DFT results

| formula | symmetry | case | functional | remark | result | experiment |
|---|---|---|---|---|---|---|
| tetragonal Ta4Re | I4/m | at 10 GPa | v2-sregTM | - | N(E) within ~0.2 eV of EF 0.763 states/eV per atom | - |
| cubic Sn3ZrO | Pm-3m | - | DFT (PBEsol) | - | Poisson's ratio (Voigt–Reuss–Hill average) 0.355; polycrystalline longitudinal sound velocity 4.199 km/s; transverse elastic wave velocity in the polycrystal 1.989 km/s; Debye characteristic temperature from elastic data 245.5 K | - |
| monoclinic Pb2Sn6Se7S | Cm | -2% biaxial strain in the (010) plane | rev-vdW-DF2 | - | calculated band gap Eg 0.49 eV | - |
| hexagonal NbW4CrN6 | P-6m2 | spins ferromagnetic | DFT (PBEsol) | - | K0 362 GPa | - |
| Ba2LaAcO4I2 | Amm2 | - | MACE-MPA-0 (machine-learned potential) | - | cell volume per atom 27.3 Å³/atom | - |
| monoclinic Ga2PAs | Cm | +1% biaxial strain in the (010) plane | hybrid DFT (HSE06) | - | calculated minimum direct band gap 1.841 eV | GaP0.5As0.5 (alloy, F-43m): smallest direct gap 2.04 eV (polycrystal, 1e+17 carriers per cm³, 300 K, electroreflectance) |
| orthorhombic IrAlO4 | Cmmm | - | MACE-MPA-0 (machine-learned potential) | - | cell volume per atom 10.2 Å³/atom | - |
| TiRu4In | F-43m | - | DFT (r2SCAN) | - | volumetric mass density 10.07 g/cc; average nearest-neighbor distance ⟨dNN⟩ 2.691 Å; a-axis lattice constant 7.205 Å; average distance from the Ru site to its 6 nearest neighbors 2.547 Å | - |
| tetragonal Hf4PtPd | P4/mmm | - | DFT (r2SCAN) | - | a-axis lattice constant 3.283 Å; unit-cell edge length c 10.66 Å; volumetric mass density 14.67 g/cc; average nearest-neighbor distance ⟨dNN⟩ 2.866 Å; d_min(Hf–first shell) 2.857 Å; distance from hafnium to the furthest atom in its first coordination sphere 3.666 Å | - |
| rhombohedral SbGaO3 | R3m | - | DFT (r2SCAN) | - | harmonic mean of the directional hole effective masses 1.595 m₀ | - |
| orthorhombic Y9ZnGa2 | Cmmm | - | WC | - | N(E) within ~0.4 eV of EF 1.173 states/eV per atom | - |
| trigonal HfMn3Zn8 | P3m1 | - | MACE-MPA-0 (machine-learned potential) | - | isotropic shear modulus μ (Hill approximation) 45.26 GPa; Hill-averaged Young's modulus 115.1 GPa; C11 151.8 GPa; C12 51.16 GPa; C13 49.42 GPa; C33 152.2 GPa | - |
| tetragonal TiMoNi4Ag2 | P-4m2 | - | hybrid DFT (HSE06) | - | magnetization M 0.53 μB per atom | - |
| trigonal CoAg2AuIn2 | P3m1 | - | PET-OMat-S (machine-learned potential) | - | lowest ω_opt(Γ) (< 0 if imaginary) 49.10 cm^-1 | - |
| cubic TiNb4Mo | F-43m | - | DFT (r2SCAN) | - | K0 171 GPa | - |
| LaLuSb2 | P4/mmm | - | hybrid DFT (HSE06) | - | calculated band gap Eg 0.00 eV | - |
| monoclinic CaNb2S6 | C2/m | -2% uniaxial strain along [100] | DFT (r2SCAN) | - | cell volume per atom 24.4 Å³/atom | - |
| monoclinic CuP2CrSe6 | C2 | - | DFT (r2SCAN) | doubtful: it includes the strain energy of another functional's geometry | E_form -0.34 eV/atom | - |
| Cu2Sb-type MnAlGe | P4/nmm | +1% uniaxial strain along [100] | hybrid DFT (HSE06) | - | calculated band gap Eg 0.00 eV | unstrained MnAlGe (P4/nmm): band gap 0 eV (metallic, no gap) |
| monoclinic Mg5ZnS4TeSe | Pm | - | DFT (r2SCAN) | - | harmonic mean of the directional hole effective masses 0.564 m₀ | - |
| hexagonal Ti4MgSiC2 | P-6m2 | - | DFT (PBEsol) | - | cell volume per atom 13.8 Å³/atom | - |
| orthorhombic Sr4Sn3Si | Pmm2 | +3% uniaxial strain along [001], other dimensions held | DFT-LDA | - | N(E) within ~0.2 eV of EF 0.440 states/eV per atom; ΔE vs. the undeformed cell 6.207 meV/atom; σ (uniaxial, tension positive) 2.050 GPa | - |
| CdHg3Se2Te2 | Cmm2 | on the lattice of MgHg3Se2Te2 | DFT (r2SCAN) | - | average nearest-neighbor distance ⟨dNN⟩ 2.703 Å; average distance from the Cd site to its 4 nearest neighbors 2.735 Å | - |
| orthorhombic AuTl | Pnma | - | hybrid DFT (HSE06) | - | lowest ω_opt(Γ) (< 0 if imaginary) 23.29 cm^-1 | - |
| monoclinic C4H8CuN2O4 | P21/c | at 4 GPa | PBEsol+D3(BJ) | - | magnetization M 0.05 μB per atom | - |
| B1 InN | - | - | DFT-LDA | - | calculated minimum direct band gap 1.161 eV | InN (P63mc): band gap 0.7 eV (300 K, direct) |
| cubic WMg6 | Fm-3m | - | EAM (force field) | - | isotropic shear modulus μ (Hill approximation) 26.36 GPa; Hill-averaged Young's modulus 68.33 GPa; C11 75.89 GPa; C12 45.77 GPa; C44 38.34 GPa; Poisson's ratio (Voigt–Reuss–Hill average) 0.296 | - |
| beta-Cr2N | - | +3% uniaxial strain along [1-100], other dimensions held | DFT (r2SCAN) | doubtful | ΔE vs. the undeformed cell 12.51 meV/atom | - |
| Ba2SrLu4O9 | R32 | at 20 GPa | DFT (PBEsol) | - | harmonic mean of the directional hole effective masses 1.018 m₀ | - |
| orthorhombic LaCu2AsP | Fmm2 | - | AM05 | - | N(E) within ~0.4 eV of EF 0.371 states/eV per atom | - |
| MnPt3 | P4/mmm | - | optB88-vdW+SOC | - | magnetization M 0.00 μB per atom | MnPt3 (Pm-3m): saturation moment per atom 1.01 μB |
| triclinic C12H16NiO2S8 | P-1 | - | HSE06+D3(BJ) | - | calculated minimum direct band gap 0.962 eV; harmonic mean of the directional hole effective masses 1.343 m₀ | - |